DFT results

r²SCAN+rVV10 run on triclinic C14H10O2N2Cl2 (P-1, no. 2) finished: volume = 10 Å³ per atom; vs experiment: volume = 10.95 Å³/atom (296 K, diffraction)